Calculated properties

At the PET-OMAD-S+D3(BJ) (machine-learned potential) level, AgIn$_{3}$Sb$_{2}$Te$_{2}$ [P-4m2] shows a lowest optical phonon at the zone centre (negative if imaginary) of 34.82 cm⁻¹.
According to DFT (PBEsol), Na6H4IBr [C2/m] has a bulk modulus of 19 GPa.
At the rigid-ion Morse (force field) level, ordered Ba$_{0.5}$Sr$_{0.5}$ZrO$_{3}$ [I-42m] shows a shear modulus (Hill average) of 97.79 GPa, a Young's modulus (Hill average) of 243.2 GPa, a highest zone-centre vibration of the computed cell of 943.1 cm⁻¹, a Poisson's ratio (Hill average) of 0.244, a longitudinal speed of sound in a polycrystal of 7.081 km/s and a transverse speed of sound in a polycrystal of 4.121 km/s.
At the hybrid DFT (HSE06) level, RhPd$_{5}$ [P4/mmm] (-3% biaxial strain in the (100) plane) shows a density of states within about 0.2 eV of the Fermi level of 1.009 states/eV per atom, an energy relative to the unstrained cell of 19.75 meV/atom and a mean in-plane stress, positive in tension of -6.228 GPa.
At the DFT-LDA level, Ba4BiP3O10 [P1] (remark: doubtful: it includes the strain energy of another functional's geometry) shows a formation energy of -2.61 eV/atom.
According to PET-MAD-S 1.6 (machine-learned potential), Ba4RhAsBr2 [P2/m] has a bulk modulus of 28 GPa.
At the PET-OMat-S (machine-learned potential) level, MnRhPtGa [F-43m] (on the lattice of MnRhPtAl) (remark: without LO-TO splitting) shows a highest zone-center phonon of 223 cm-1.
At the hybrid DFT (HSE06) level, In6AsP2Sb3 [C2/m] shows a formation energy of -0.02 eV/atom.
At the DFT (PBEsol) level, In$_{5}$GaAs$_{2}$Sb$_{4}$ [C2] shows a lowest optical phonon at the zone centre (negative if imaginary) of 39.23 cm⁻¹.
At the DFT (r2SCAN) level, anti-CdI2-type tantalum hemicarbide (+0.8% biaxial strain in the (11-20) plane) shows a volume of 14.0 Å³/atom. In the lab, unstrained Ta2C (P-3m1) shows a volume of 13.77 Å³/atom (293 K, diffraction).
According to WC, ordered K$_{1.5}$Na$_{0.5}$MoO$_{4}$ [P-3m1] (remark: doubtful: it includes the strain energy of another functional's geometry) has a formation energy of -2.12 eV/atom.
At the r2SCAN+SOC level, Pd8TeS [P-4] shows a formation energy of -0.21 eV/atom.
According to DFT-LDA, Ge$_{2}$SnTe$_{4}$ [C2/m] has a density of states within about 0.4 eV of the Fermi level of 0.407 states/eV per atom.
At the rVV10 level, HRhTe$_{2}$ [Pmn2$_{1}$] shows a lowest optical phonon at the zone centre (negative if imaginary) of 28.64 cm⁻¹.
At the DFT (PBEsol) level, TiMo3CN3 [Pm-3m] shows a bulk modulus of 347 GPa.
According to SevenNet-l3i5 (machine-learned potential), TaV$_{2}$C$_{3}$ [P-6m2] has a formation energy of -0.25 eV/atom.
According to DFT (PBEsol), Ba2TiPbO6 [Amm2] has a formation energy of -2.51 eV/atom.
At the HISS level, Cd3Hg2Se3Te2 [Cm] shows a hole mass (harmonic mean over directions) of 0.196 m_e.
According to DFT (r2SCAN), La$_{2}$Co$_{2}$AlSi [P4mm] (remark: without LO-TO splitting) has a highest zone-center phonon of 358 cm-1.
At the DFT (PBEsol) level, HfZn$_{2}$Ge [P4/mmm] shows a bulk modulus of 116 GPa.
At the DFT (r2SCAN) level, Sr$_{2}$Au [Pnnm] (+1.2% biaxial strain in the (010) plane) shows a lowest optical phonon at the zone centre (negative if imaginary) of 29.71 cm⁻¹.
At the DFT (PBEsol) level, SrPdZnAl2 [I4mm] shows an elastic constant C33 of 108.1 GPa, an elastic constant C44 of 41.20 GPa, a Poisson's ratio (Hill average) of 0.303, a longitudinal speed of sound in a polycrystal of 4.662 km/s, a transverse speed of sound in a polycrystal of 2.479 km/s and an elastic Debye temperature of 304.1 K.
At the MACE-MPA-0 (machine-learned potential) level, XA-type Mn$_{2}$FeAl (on the lattice of Mn2FeGa) shows a lowest optical phonon at the zone centre (negative if imaginary) of 168.3 cm⁻¹.
At the DFT (r2SCAN) level, In$_{3}$GaNAs$_{3}$ [Cm] shows a computed band gap of 0.00 eV.
According to LDA+U, NbVO5 [P4/nmm] (at 6 GPa) has a computed smallest direct gap of 1.834 eV.
According to DFT (PBEsol), Hf$_{2}$NbAlC$_{4}$ [Pmmm] (remark: without LO-TO splitting) has a highest zone-center phonon of 715 cm-1.
According to DFT (r2SCAN), ordered Al$_{0.5}$In$_{0.5}$Te [I222] (remark: doubtful: the cell and its end members may not have kept one structure) has an energy of mixing from InTe and AlTe in the I4/mcm structure of 9.696 meV/atom.
According to DFT (r2SCAN), Nb2BSb [P63/mmc] has a volume of 16.5 Å³/atom.
According to hybrid DFT (HSE06), SrVF$_{6}$ [R-3m] (-1% biaxial strain in the (11-20) plane) (remark: doubtful: the cells may differ in a second way, such as a distortion that only some of them made, so their differences needn't come from the stated change) has a computed band gap of 3.23 eV.
At the DFT (r2SCAN) level, Hf$_{2}$TaWSi$_{2}$ [P-4m2] shows a density of states within about 0.4 eV of the Fermi level of 0.372 states/eV per atom and a highest zone-centre vibration of the computed cell of 375.3 cm⁻¹.
At the PBEsol+SOC level, Sc$_{3}$As$_{2}$ [R-3m] (remark: doubtful: it includes the strain energy of another functional's geometry) shows a formation energy of -1.01 eV/atom.
At the DFT (PBEsol) level, potassium diiodoaurate [P6$_{3}$/mmc] shows a volume of 54.3 Å³/atom.